Computed values

- hexagonal CsMgCl3 [P63/mmc]: HSE06@PBE calculated energy band gap 6.5 eV; vs expt.: band gap 8.5 eV
- O1-NiO$_{2}$ [P$\bar{3}$m1, No. 164], (0001) biaxial strain, ε = +1%: PBE0 calculated energy band gap 2.8 eV
- ScIn$_{2}$AlO$_{6}$ [Cm, No. 8], uniaxial strain ε = -0.5% along [100]: DFT (PBE) (remark: doubtful) m$_{h}$* (harmonic average over directions) 2.549 m_e
- EuBi$_{2}$O$_{4}$Cl [P4/mmm, No. 123]: DFT (PBE) magnetic moment 0.8 μB per atom
- SrIn$_{2}$ [P6$_{3}$/mmc, No. 194], uniaxial strain ε = -1% along [1$\bar{1}$00]: PET-OMAD-S (machine-learned potential) average volume per atom 29 Å3/atom
- ZrO$_{2}$ [Pbcn, No. 60]: HSE06@PBE calculated lowest direct band-gap energy E$_{dir}$ 6.289 eV; vs expt.: ZrO2 (monoclinic, P21/c): smallest direct gap 5.3 eV (electron energy loss spectroscopy)
- InS [P6$_{3}$mc, No. 186]: WC (remark: doubtful: it includes the strain energy of another functional's geometry) total energy with respect to the Pnnm structure 247.6 meV/atom
- PbHf3C2Ge2 [Cmm2]: DFT (PBE) average volume per atom 22 Å3/atom
- ordered MoS$_{0.5}$Se$_{1.5}$ [P3m1, No. 156]: DFT (LDA) average volume per atom 19 Å3/atom
- TaNbO5 [Pm], at 4 GPa: DFT (PBE) average volume per atom 14 Å3/atom
- ordered Ge$_{0.75}$Si$_{0.25}$O$_{2}$ [Pmm2, No. 25]: DFT (PBEsol) (remark: doubtful: it includes the strain energy of another functional's geometry) energy relative to the Immm ordering 3.458 meV/atom
- ordered AlTe$_{0.5}$Se$_{0.25}$S$_{0.25}$ [P3m1, No. 156]: HSE06@PBE calculated energy band gap 1.5 eV
- ordered Hf$_{0.2}$Zr$_{0.4}$Ti$_{0.4}$N [I4/mmm, No. 139]: DFT (PBE) unit-cell parameter a 3.158 Å, cell parameter along the c axis 22.40 Å, mass density 7.832 g cm⁻³, average nearest-neighbor distance 2.203 Å, minimum first-shell distance around Ti 2.205 Å, distance from titanium to the furthest atom in its first coordination sphere 2.233 Å
- RbGe2AsBr2 [P-6m2]: DFT (PBEsol) average volume per atom 27 Å3/atom
- GaSBr [Pmmn]: PET-OMat-S (machine-learned potential) (remark: doubtful: it includes the strain energy of another functional's geometry) E$_{form}$ -0.7 eV per atom
- InAg$_{3}$O$_{2}$ [R$\bar{3}$m, No. 166]: DFT (PBE) E$_{form}$ -0.2 eV per atom
- Zr$_{2}$NbN$_{3}$ [P$\bar{3}$m1, No. 164], (11$\bar{2}$0) biaxial strain, ε = +2.4%: DFT (PBE) relative change in the (11$\bar{2}$0) interplanar spacing -1.665 %
- Cu2InAlO4 [P-3m1]: revPBE E$_{form}$ -1.3 eV per atom
- Ti6SeS5 [P-6m2], -1.5% biaxial strain in the (0001) plane: PET-OMat-S (machine-learned potential) average volume per atom 15 Å3/atom
- Ta$_{2}$NbSi$_{6}$ [C222, No. 21], (001) biaxial strain, ε = +1%: DFT (r2SCAN) average volume per atom 15 Å3/atom
- InBSb2 [P3m1]: PET-OMat-S (machine-learned potential) wavenumber of the lowest-lying optical phonon at the Brillouin zone centre (negative if imaginary) 44.21 1/cm
- LiMnPO4 [Pnma], +3% uniaxial strain along [001]: PBEsol+U (remark: not the ground state) magnetic moment 0.7 μB per atom
- HfTi3Ge2Si6 [P2]: DFT (PBE) minimum first-shell distance around Si 2.577 Å, distance from silicon to the furthest atom in its first coordination sphere 3.343 Å
- Zr$_{4}$AlN$_{3}$ [P6$_{3}$/mmc, No. 194], P = 7.5 GPa: DFT (PBEsol) electronic DOS in a window of about ±0.4 eV centered on the Fermi energy 0.243 states/eV per atom
- Cr2PSi [P-6m2]: DFT (PBE) calculated energy band gap 0.0 eV
- ZnTe [P6$_{3}$mc, No. 186]: r²SCAN+rVV10 calculated lowest direct band-gap energy E$_{dir}$ 1.776 eV; vs expt.: ZnTe (cubic, F-43m): band gap 2.25 eV (300 K)
- GeSi$_{2}$O$_{6}$ [C222, No. 21], (100) biaxial strain, ε = +1.2%: rigid-ion Morse (force field) strain energy per atom 2.576 meV/atom, direction-averaged in-plane stress σ$_{ip}$ (positive for tension) 2.314 GPa
- BiAlO$_{3}$ [Pmm2, No. 25], P = 3 GPa: WC (remark: doubtful) electronic DOS in a window of about ±0.2 eV centered on the Fermi energy 0.413 states/eV per atom
- CsCoTe$_{2}$O$_{8}$ [C2/m, No. 12]: PBE+U average volume per atom 21 Å3/atom
- Ba$_{2}$ZrSnO$_{6}$ [P4/mmm, No. 123]: SevenNet-l3i5 (machine-learned potential) incompressibility 145 GPa
- Mg$_{2}$CdPb [Pmm2, No. 25], (100) biaxial strain, ε = -3%: DFT (PBE) average volume per atom 24 Å3/atom
- ordered MoS$_{1.5}$Se$_{0.5}$ [R3m, No. 160]: PBE+D3(BJ) (remark: doubtful) electron effective mass 0.61 m_e